First-principles data

We ran WC on TiTaRuCo5 (Pmm2) (biaxial ε∥ = +2%, (100) plane) and found that its near-Fermi-level density of states (DOS, window half-width ≈ 0.2 eV) is 1.175 states/eV per atom.

We ran LDA on MoV3Se8 (C2/m) (biaxial ε∥ = -0.8%, (001) plane) and found that its magnetic moment is 0.21 Bohr magnetons per atom.

When ZrTi6PtSi8 (Pm) (at p = 5 GPa) is calculated with PET-OMAD-S (machine-learned potential), the atomic volume is 14.4 Å3/atom.

When antimony telluride (R-3m) (biaxial ε∥ = +1.5%, (0001) plane) is calculated with PET-MAD-S 1.6+D3(BJ) (machine-learned potential), the atomic volume is 33.3 Å3/atom. As measured, unstrained Sb2Te3 (R-3m) has a volume of 31.97 Å³/atom (302 K, diffraction).

When WMoO6 (P4/n) is calculated with PBE, the formation energy is -2.06 eV/atom.

When Mg2CdZnS4 (Pm) is calculated with MACE-MPA-0 (machine-learned potential), the incompressibility is 56 GPa.

We ran PBE on GeSnC2 (R3m) (uniaxially strained by +2.4% along [0001]) and found that its atomic volume is 15.1 Å3/atom.

When indium sulfide (R-3m) (biaxial ε∥ = -1.5%, (0001) plane) is calculated with HSE06@PBE, the computed band gap is 1.31 eV. In the lab, unstrained In2S3 (β, I41/amd) shows a band gap of 2.0 eV.

When CdCl2-type NiCl2 (R-3m) is calculated with r²SCAN, the maximum atom-resolved spin moment is 1.561 μB. Measurements on it find an ordered moment of 2.11 μB (for Ni).

We ran PBE on Zn3Se2 (P4mm) (remark: doubtful: it relaxed to a cell whose proportions differ from the given one's by over 8%) and found that its atomic volume is 32.2 Å3/atom.

We ran MACE-MPA-0 (machine-learned potential) on FeAg (P4/mmm) and found that its C44 is 69.20 GPa.

When Sr2CdAlBi4 (I-4m2) (biaxial ε∥ = -3%, (001) plane) is calculated with PBE, the near-Fermi-level density of states (DOS, window half-width ≈ 0.2 eV) is 0.261 states/eV per atom, the strain energy is 13.99 meV per atom and the mean in-plane stress (negative in compression) is -2.412 GPa.

When a sheet of InBr is calculated with TPSS, the ionization potential is 4.92 eV.

When Ti2InN (P63/mmc) (-2.25% uniaxial strain along [11-20], other dimensions held) is calculated with r²SCAN, the mean nearest-neighbour (NN) spacing is 2.299 Å, the minimum first-shell coordination distance d_min of Ti is 2.081 Å and the first-shell Ti bond distance (max.) is 2.101 Å.

When calcium carbonate (Pnma) (biaxial ε∥ = +1%, (010) plane) is calculated with PBE, the CBM effective mass is 1.41 m0.

We ran PBEsol on Mg3SSeTe (Imm2) and found that its formation energy is -1.12 eV/atom.